{"formula": "cubic magnesium chromium oxide (MgCr2O4)", "sg": "Fd-3m", "measured": "volume = 10.33 Å³/atom (diffraction)", "xc": "revPBE", "V/N [Å³/atom]": 10.8}
{"formula": "monoclinic CsSbS2", "sg": "P2_1/c", "measured": "volume = 32.64 Å³/atom (diffraction)", "xc": "optB86b-vdW", "V/N [Å³/atom]": 32.1}
{"formula": "monoclinic P2Se5", "sg": "P2_1/c", "xc": "revPBE+D3", "ΔHf [eV per atom]": 0.05}
{"formula": "monoclinic KOH", "sg": "P2_1/c", "xc": "r2SCAN0", "calculated minimum direct band gap [eV]": 6.80}
{"formula": "CuSO4·5H2O", "sg": "P-1", "xc": "DFT-PBEsol", "local spin moment on Cu [Bohr magnetons]": 0.68}
{"formula": "cubic chromium carbide (Cr23C6)", "sg": "Fm-3m", "xc": "RPBE", "net magnetization [μB/atom]": 0.00}
{"formula": "monoclinic H3PO4", "sg": "P2_1/c", "xc": "hybrid DFT (HSE06)", "calculated minimum direct band gap [eV]": 7.85}
{"formula": "monoclinic Nb2Rb3AsSe11", "sg": "Cc", "xc": "vdW-DF-cx", "lattice parameter a [Å]": 14.953, "length of lattice vector b [Å]": 13.231, "c-axis length [Å]": 9.948, "unit cell parameter beta [degrees]": 98.98}
{"formula": "tetragonal iridium oxide (IrO2)", "sg": "P4_2/mnm", "measured": "formation enthalpy = -241.5 kJ/mol (298 K)", "xc": "hybrid DFT (HSE06)", "ΔHf [eV per atom]": -0.79}
{"formula": "TbScO3", "sg": "Pnma", "case": "on the r2SCAN structure", "measured": "TbScO3 (Pnma): band gap = 5.61 eV (film, ellipsometry)", "xc": "B3LYP", "remark": "4f levels left out", "calculated band gap [eV]": 6.59}
{"formula": "cubic VO", "xc": "vdW-DF2", "remark": "in its own antiferromagnetic order", "net magnetization [μB/atom]": 0.00}
{"formula": "rock-salt NaBr", "sg": "Fm-3m", "measured": "bulk modulus = 22.6 GPa (4.2 K)", "xc": "PBE+D3", "bulk elastic modulus [GPa]": 23}
{"formula": "D019 Al3Y", "sg": "P6_3/mmc", "measured": "a = 6.276, c = 4.582 Å", "xc": "r2SCANh", "lattice parameter a [Å]": 6.263, "c-axis length [Å]": 4.620}
{"formula": "marcasite-type OsSb2", "measured": "volume = 21.24 Å³/atom (298 K, diffraction)", "xc": "r2SCANh", "V/N [Å³/atom]": 21.4}
{"formula": "α-MoSi2", "sg": "I4/mmm", "measured": "bulk modulus = 188.7 GPa (tetragonal, 298 K, about 95% dense, 5.966 g/cc)", "xc": "PBEsol, Reuss's bound at 300 K, on the crystal relaxed again in that", "bulk elastic modulus [GPa]": 212}
{"formula": "trigonal SbI3", "measured": "formation enthalpy = -23 kcal/mol, or -0.249 eV/atom (BiI3 type, 298 K)", "xc": "vdW-DF3-opt2", "ΔHf [eV per atom]": -0.33}